Simulation summary

r²SCAN gives Hf₂ZrNbTe₈ (P3̄m1, no. 164) (remark: doubtful: it includes the strain energy of another functional's geometry) an E_form of -0.8 eV per atom.
optB88-vdW predicts that ScGaO₃ (Pnma, no. 62) has a calculated smallest direct gap of 4.052 eV.
MACE-MPA-0 (machine-learned potential) gives Ge₂SnN₄ (P2₁/m, no. 11) a bulk modulus B0 of 159 GPa.
HSE06@PBE predicts that BaSrZrSnO6 (F-43m) (+0.8% biaxial strain in the (001) plane) has a calculated band gap of 6.0 eV.
GGA-PBE predicts that a sheet of Mn₂SbPSe₆ (remark: not the ground state) has an electronic density of states near the Fermi level (within about 0.2 eV) of 0.348 states/eV per atom, a spin polarization near the Fermi level of 71.09 % and a maximum atom-resolved spin moment of 3.685 Bohr magnetons.
GGA-PBE predicts that In₄AsN₃ (P4̄3m, no. 215) (+2.25% [111] uniaxial strain) has an energy relative to the unstrained structure of 3.469 meV per atom and a tension-positive uniaxial stress of 2.871 GPa.
GW (G₀W₀@PBE) gives 2H-gallium(III) phosphide a calculated band gap of 2.1 eV. When GaP (wurtzite, P63mc) is measured, the band gap is 2.13 eV (nanostructure, 4 K).
RPBE predicts that Ni₂InSb (Immm, no. 71) (P = 4 GPa) has an electronic density of states near the Fermi level (within about 0.2 eV) of 0.539 states/eV per atom and a mean carrier speed at the Fermi energy of 4.549 10⁵ m/s.
PBE0 gives SiGe (Ama2, no. 40) a calculated band gap of 1.7 eV. In the lab, Si0.5Ge0.5 (alloy, amorphous) shows an optical gap of 1.43 eV (film, hydrogenated a-Si,Ge:H, about 50 at.% Ge, magnetron sputtered, Tauc plot).
r²SCAN+D3(BJ) predicts that AsCl3 (P212121) (-1% uniaxial strain along [001]) has an energy relative to the unstrained structure of 0.266 meV per atom and a tension-positive uniaxial stress of -0.180 GPa.
GGA-PBEsol gives tetragonal strontium hafnium oxide a calculated smallest direct gap of 4.144 eV. When SrHfO3 (Pnma) is measured, the band gap is 6.1 eV (film, spectroscopic ellipsometry).
optB88-vdW gives t-zirconium oxide a calculated smallest direct gap of 4.003 eV. When ZrO2 (tetragonal, P42/nmc) is measured, the smallest direct gap is 5.87 eV (film, nanostructure, 5 nm layers in Al2O3 nanolaminate, Al2O3 absorption subtracted, optical transmission and reflection).
PET-OMat-S (machine-learned potential) predicts that ZnPbS2 (P4/mmm) has an E_form of -0.3 eV per atom.
PBE+D3(BJ) predicts that TlGaSSe (P3m1, no. 156) has a volume per atom of 26 Å³/atom.
PET-OMat-S (machine-learned potential) gives zinc-blende cadmium(II) selenide (F4̄3m, no. 216) a volume per atom of 30 Å³/atom. As measured, CdSe (P63mc) has a volume of 28.05 Å³/atom (diffraction).
GGA-PBE gives WTiO4 (Cmmm) a lattice constant a of 6.677 Å, a length of lattice vector b of 6.918 Å, a cell length c of 2.869 Å, a crystal density of 7.412 g/cm³, a mean nearest-neighbour distance of 1.989 Å and a minimum first-shell distance around O of 1.968 Å.